compound  space group  case  theory  remark  result  expt.
rhombohedral AgCu<sub>7</sub>O<sub>4</sub>  R-3m, no. 166  uniaxial strain ε = -3% along [1-100]  DFT (PBE)  -  atomic volume 14 Å^3/atom  -
rock salt cadmium(II) telluride  Fm-3m, no. 225  -  DFT-LDA  -  density of states within about 0.2 eV of the Fermi energy 0.431 states/eV per atom; Fermi velocity averaged over the Fermi surface 5.969 10⁵ m/s; Hill shear modulus 26.70 GPa; E<sub>Hill</sub> 70.57 GPa; C<sub>11</sub> 130.1 GPa; C<sub>12</sub> 33.72 GPa  CdTe (F-43m): shear modulus = 14 GPa (polycrystal, 298 K); CdTe (cubic, F-43m): Young's modulus = 36.52 GPa
monoclinic NiSi<sub>4</sub>Ta<sub>3</sub>  Pm, no. 6  -  DFT (PBEsol)  -  E<sub>f</sub> -0.4 eV atom⁻¹  -
stannite-type CuGaS<sub>4</sub>Zn<sub>2</sub>  -  uniaxial strain ε = +1.5% along [001]  DFT-LDA  -  atomic volume 18 Å^3/atom  unstrained CuGaS4Zn2 (I-42m): volume = 19.03 Å³/atom (299 K, diffraction)
S<sub>2</sub>Se<sub>2</sub>VW  -  sheet, fixed NbWS<sub>2</sub>Se<sub>2</sub> cell  DFT (PBE)  doubtful  E<sub>vac</sub> − E<sub>F</sub> 5.8 eV  -
NiCuMg  P3m1  -  DFT (PBEsol)  -  atomic volume 13 Å^3/atom  -
tetragonal Co<sub>3</sub>FeNi<sub>3</sub>Pt  P4mm, no. 99  +2% strain along the [001] axis, no transverse cell relaxation  DFT (PBE)  -  ⟨d<sub>NN</sub>⟩ 2.534 Å; minimum first-shell distance around Ni 2.524 Å; distance from nickel to the furthest atom in its first coordination sphere 2.634 Å  -
monoclinic elemental silicon  C2/m, no. 12  -  DFT (PBE)  doubtful: the gap is so narrow that the bands may be inverted  electron effective mass 0.30 mₑ  Si (phase not stated): electron mass = 0.19 m_e (lowest value of the anisotropic mass)
AlBN2  P-3m1  -  GLLB-SC  -  computed band gap 4.7 eV  -
tetragonal CoFe<sub>7</sub>MnNi<sub>5</sub>  P4mm, no. 99  -  MACE-MPA-0 (machine-learned potential)  -  E<sub>f</sub> 0.0 eV atom⁻¹  -
orthorhombic TaW<sub>2</sub>  Fmmm, no. 69  -  DFT (PBEsol)  without LO-TO splitting  maximum zone-center phonon frequency (no LO-TO splitting) 195 cm-1  -
trigonal Ga<sub>3</sub>InTe<sub>4</sub>  P3m1, no. 156  uniaxial strain ε = +1% along [1-100]  MACE-MPA-0+D3(BJ) (machine-learned potential)  -  E<sub>strain</sub> 0.516 meV atom⁻¹; σ<sub>uniaxial</sub> (tensile > 0) 0.540 GPa  -
orthorhombic InN<sub>5</sub>Sc<sub>4</sub>  Immm, no. 71  -  DFT (PBE)  -  unit-cell edge length a 3.230 Å; lattice constant b 4.559 Å; unit-cell parameter c 16.09 Å; ρ 5.113 g/cc; ⟨d<sub>NN</sub>⟩ 2.246 Å; minimum first-shell distance around In 2.279 Å  -
tetragonal Li<sub>2</sub>MgO<sub>7</sub>Sb<sub>2</sub>  I4/mmm, no. 139  -  DFT (PBE)  -  atomic volume 12 Å^3/atom  -
rhombohedral hafnium titanate  R-3m, no. 166  -  TPSS  -  electron effective mass 1.04 mₑ  -
AuAlSeTe  P3m1  at 2 GPa  MACE-MPA-0 (machine-learned potential)  -  atomic volume 27 Å^3/atom  -
tetragonal Au<sub>4</sub>Cr  I4/m, no. 87  uniaxial strain ε = -0.5% along [100]  DFT (PBE)  -  unit-cell parameter c 4.097 Å; ρ 16.05 g/cc; ⟨d<sub>NN</sub>⟩ 2.878 Å; minimum first-shell distance around Cr 2.889 Å; distance from chromium to the furthest atom in its first coordination sphere 2.912 Å; ⟨ε<sub>⊥</sub>⟩ 0.208 %  -
tetragonal FeHf<sub>2</sub>NaO<sub>6</sub>  I-42m, no. 121  -  DFT (PBEsol)  not the ground state; doubtful: the gap is so narrow that the bands may be inverted  harmonic average of the effective mass of holes over crystal directions 0.850 mₑ  -
NiTi2  Fm-3m  on the lattice of NiCu2  DFT (PBE)  -  magnetic moment 0.0 μB per atom  -
trigonal CHfN<sub>2</sub>Zr<sub>2</sub>  P-3m1, no. 164  fixed HfNb<sub>2</sub>CN<sub>2</sub> cell  DFT (PBEsol)  -  density of states within about 0.2 eV of the Fermi energy 0.268 states/eV per atom; Drude plasma energy ħω_p averaged over directions 7.380 eV; ω<sub>p</sub> (basal plane) 7.564 eV; unscreened plasma frequency along c 6.998 eV; ρ × λ (directional average) 8.623 10⁻¹⁶ Ω m²; bulk resistivity × MFP, basal plane 8.235 10⁻¹⁶ Ω m²  -
orthorhombic Mn<sub>3</sub>O<sub>14</sub>Sr<sub>6</sub>V  Amm2, no. 38  -  PBE+U  -  unit-cell edge length a 5.525 Å; lattice constant b 5.525 Å; unit-cell parameter c 20.20 Å  -
tetragonal AlCuPt<sub>2</sub>  P4/mmm, no. 123  +3.6% strain along the [001] axis, no transverse cell relaxation  DFT-LDA  -  density of states within about 0.2 eV of the Fermi energy 0.214 states/eV per atom; E<sub>strain</sub> 15.39 meV atom⁻¹; σ<sub>uniaxial</sub> (tensile > 0) 9.781 GPa  -
GaInS<sub>2</sub>  -  sheet  PBE0@PBE  -  ionization potential (IP) 7.2 eV  -
orthorhombic Au<sub>2</sub>S<sub>4</sub>W  Ima2, no. 46  -  rev-vdW-DF2  -  E<sub>f</sub> -0.1 eV atom⁻¹  -